Simulation summary

Task: estimate the DFT-HSE06 result for trigonal Ba$_3$SrTa$_2$O$_9$ (space group P$\bar{3}$m1) (remark: doubtful: it includes the strain energy of another functional's geometry).
Answer: ΔH$_f$ -3.1 eV per atom

Q: What does r²SCAN+rVV10 give for trigonal Sn$_2$SiS$_2$Se$_4$ (space group P3m1) (same cell size and shape as Sn$_2$GeS$_2$Se$_4$)?
A: The calculated energy band gap is 0.5 eV.

Q: What does r²SCAN+D3(BJ) give for monoclinic SnWMoS$_6$ (space group Cm) (uniaxially strained by -1% along [010])?
A: The unit-cell edge length a is 15.82 Å, the lattice parameter b is 3.259 Å, the unit cell dimension c is 7.215 Å, the density is 5.583 g/cm^3, the mean nearest-neighbor separation is 2.431 Å and the shortest S–neighbor distance in the first coordination shell is 2.357 Å.

Q: What does DFT-r2SCAN give for rock-salt SrO (space group Fm-3m) (+2.25% uniaxial strain along [001])?
A: The density is 4.916 g/cm^3, the mean nearest-neighbor separation is 2.573 Å, the shortest Sr–neighbor distance in the first coordination shell is 2.573 Å, the longest Sr bond length in the first coordination shell is 2.643 Å and the mean transverse normal strain is -0.441 %.
As measured, unstrained SrO (rock-salt, Fm-3m) has a density of 5.1 g/cm³.

Task: estimate the rVV10 result for trigonal InSiS$_3$ (space group P$\bar{3}$1m) ((0001) plane strained biaxially by +1%, remaining dimensions unchanged) (remark: without LO-TO splitting).
Answer: highest optical phonon frequency at Γ 549 1/cm

Task: estimate the DFT-r2SCAN result for trigonal YCu$_2$As$_2$ (space group P$\bar{3}$m1).
Answer: volume 19 A^3/atom

Task: estimate the DFT-r2SCAN result for trigonal Ta$_4$CuAl$_3$ (space group P3m1).
Answer: density 10.83 g/cm^3, mean nearest-neighbor separation 2.768 Å, unit-cell edge length a 2.883 Å, unit cell dimension c 18.49 Å and avg. NN distance at the Ta site (12 neighbors) 2.913 Å

Q: What does PET-MAD-S 1.6 (machine-learned potential) give for tetragonal NbRu$_2$Pt (space group P4/mmm) (remark: without LO-TO splitting)?
A: The highest optical phonon frequency at Γ is 206 1/cm.

Q: What does DFT-PBEsol give for SnGeSi6 (space group Pmm2)?
A: The volume is 22 A^3/atom.

Q: What does PET-OMat-S (machine-learned potential) give for tetragonal PdGaIn$_4$ (space group P4/mmm)?
A: The compression modulus is 53 GPa.

Task: estimate the DFT (LDA) result for NaMgCuSe2 (space group P2/c).
Answer: effective mass of electrons 0.36 m0

Q: What does DFT-r2SCAN give for CuRh2RuTi8 (space group I4/mmm) (remark: without LO-TO splitting)?
A: The highest optical phonon frequency at Γ is 332 1/cm.

Q: What does DFT-HSE06 give for rhombohedral LuCuO$_2$ (space group R$\bar{3}$m)?
A: The ΔH$_f$ is -2.5 eV per atom.

Q: What does GFN1-xTB (tight binding) give for monoclinic Ga$_5$P$_3$As$_2$ (space group Cm) (at 2 gigapascals)?
A: The volume is 22 A^3/atom.

Task: estimate the LDA (VWN) result for trigonal Pt$_5$S$_3$Se$_5$Te$_2$ (space group P3m1) (at 4 gigapascals).
Answer: density of electronic states g(E) within roughly 0.4 eV on either side of the Fermi level 0.303 states/eV per atom

Task: estimate the DFT-r2SCAN result for orthorhombic K$_2$PtS$_2$ (space group Immm).
Answer: unit-cell edge length a 3.617 Å, lattice parameter b 7.106 Å, unit cell dimension c 9.402 Å, density 4.637 g/cm^3, mean nearest-neighbor separation 2.728 Å and shortest K–neighbor distance in the first coordination shell 3.261 Å
Experimentally, K2PtS2 (Immm) has a = 3.59 Å (diffraction, on the paper's own axes).

Task: estimate the PET-OMAD-S (machine-learned potential) result for monoclinic B$_3$PAsSb (space group Cm) (uniaxially strained by +0.8% along [100]).
Answer: volume 14 A^3/atom

Task: estimate the DFT-PBEsol result for Lu2ZrIn (space group P4/mmm).
Answer: density of electronic states g(E) within roughly 0.2 eV on either side of the Fermi level 0.944 states/eV per atom, mean Fermi velocity ⟨v$_F$⟩ 3.232 10⁵ m/s, arithmetic mean of the Voigt and Reuss shear moduli 42.09 GPa, modulus of elasticity (Hill average) 105.4 GPa, elastic tensor component C$_{11}$ 122.3 GPa and elastic tensor component C$_{12}$ 24.59 GPa

Task: estimate the DFT (LDA) result for AlBiSe (space group P21/m) (+1.2% uniaxial strain along [010]).
Answer: volume 29 A^3/atom

Task: estimate the DFT-PBEsol result for trigonal CaAg$_2$As$_2$ (space group P$\bar{3}$m1).
Answer: lowest zone-center optical phonon frequency (negative if imaginary) 49.43 1/cm

Task: estimate the PET-MAD-S 1.6 (machine-learned potential) result for orthorhombic NaAlPoTe (space group Ima2).
Answer: volume 31 A^3/atom

Task: estimate the DFT-HSE06 result for BaLaZn3In (space group P3m1).
Answer: volume 28 A^3/atom

Task: estimate the DFT-r2SCAN result for rhombohedral Au$_3$TaSeTe$_3$ (space group R3m).
Answer: effective mass of electrons 0.33 m0

Q: What does DFT-PBEsol give for Li3AgCl4 (space group R3m) (+2% biaxial strain in the (0001) plane) (remark: without LO-TO splitting)?
A: The highest optical phonon frequency at Γ is 395 1/cm.